Computed values

LiSc4Se5S (C2/m, No. 12); r²SCAN; density 4.32 g/cm3; E_hull (compound itself excluded from the hull) 26 meV per atom; energy of cohesion 4.96 eV/atom; total DOS at the Fermi energy 0.31 per eV per atom
TiW (Cmmm, No. 65); GGA-PBEsol; density 12.30 g/cm3; E_hull (compound itself excluded from the hull) 46 meV per atom; total DOS at the Fermi energy 1.42 per eV per atom
Hf4CuSi4 (C2/m, No. 12); r²SCAN; heat of formation -0.78 eV/atom
ScMnSi (P-62m); r2SCAN+rVV10; net spin moment 0.00 μB/atom
MgTi2O2(PO4)2 (P21/c); HSE; heat of formation -2.83 eV/atom
K2FeO4 (Pnma); Boltzmann equation in r2SCAN+U; average frequency-normalised phonon broadening at 300 K at the r2SCAN+U level 22.7 %
Na6WP4 (P63mc); r²SCAN; elastic shear modulus 17 GPa; Young's modulus E 43 GPa
Ba3In (Pnma, No. 62); r²SCAN; net spin moment 0.25 μB/atom
TiGaSi (Cmcm); GGA-PBEsol; mean atomic volume 14.7 Å³/atom
Zn3Mo2O9 (P21/m); HSE; ω of the strongest Raman line (ω > 50 cm⁻¹, HSE06) 1001 cm^-1; HSE06 differential Raman cross section per unit volume of the most intense peak above 50 cm⁻¹ 165.3 10⁻⁹ per cm and steradian; HSE06-calculated total Raman efficiency S_tot for shifts above 50 cm⁻¹ without LO lines 528.5 10⁻⁹ per cm and steradian; fraction of the total integrated Raman intensity in the strongest peak (HSE06) 31 %; frequency of the highest optical mode at Γ calculated with the HSE06 hybrid functional, neglecting LO–TO splitting 1010 cm^-1
CaMnSe2 (P-4m2, No. 115); r²SCAN; bulk modulus B_0 42 GPa
Gd5Y3O12 (I212121); r²SCAN; d_33,max 0.0 pC/N; maximum longitudinal piezoelectric stress coefficient 0.00 C/m2; maximum effective transverse piezoelectric coefficient e31,f 0.00 C/m2; hydrostatic charge constant (d_h) 0.0 pC/N; largest shear component of the piezoelectric tensor d_ij 0.1 pC/N
Bi2Fe4O9 (Pbam, No. 55); r²SCAN; mean atomic volume 13.6 Å³/atom; vs lab value: volume 13.34 Å³/atom (diffraction)
Y2TiAl3 (R-3m, No. 166); GGA-PBEsol; net spin moment 0.00 μB/atom
Ca2Ni3O8 (C2/m, No. 12); the Bethe-Salpeter equation for an X-ray absorption spectrum (on r2SCAN's bands) (remark: at one of O's 3 sites); O K-edge XANES first-peak cross section (BSE) 3.16 Mb
Tl2CdSnTe4 (I-42m, No. 121); r2SCAN's bands fitted to HSE06's (with spin-orbit coupling); E_g of the adopted band structure in HSE06 with spin-orbit interaction 0.68 eV
BGO (Bi4Ge3O12), (110) facet; r²SCAN; γ_surf 0.77 J/m²
Ta4Nb4Ru (I4/mmm, No. 139); Eliashberg theory (on r2SCAN's linear response, with PBEsol's spin-orbit correction); ξ_0 (clean limit) 55.9 nm; electron–phonon coupling constant times mean square phonon energy (r2SCAN, including any spin–orbit correction) 249 meV²; α²F-weighted log-average phonon energy from r2SCAN, including any correction for SOC 14.2 meV
TiV6Mo5 (P3m1, No. 156); r²SCAN (remark: the magnetic order is undecided); maximum local magnetic moment 1.26 Bohr magnetons; magnetization 0.13 T; magnitude of the spin polarisation P at the Fermi energy 18 %; energy gain of the FM state over the most stable alternative spin configuration -1 meV per magnetic atom
K4Hf5O12 (P-3m1, No. 164); G0W0 from r2SCAN, with spin-orbit coupling where it matters, averaged at 300 K, over all directions; direction-averaged hole mass from G0W0 2.32 mₑ
Ti6C5 (P-3m1), (01-14) surface; GGA-PBEsol; γ_surf 1.94 J/m²
Ta8Ir (I4/mmm, No. 139); r2SCAN+rVV10; mean atomic volume 17.3 Å³/atom
PtTeBr2 (P-1, No. 2); a photodiode's simulation (drift-diffusion, with HSE06's gap and carriers and r2SCAN+rVV10's spectrum); bandwidth-efficiency product 0.00 GHz
LaV3O9 (P21/m); r²SCAN; κ_L along the highest-κ direction at 300 K (r2SCAN, BTE) 2.81 W/(m K)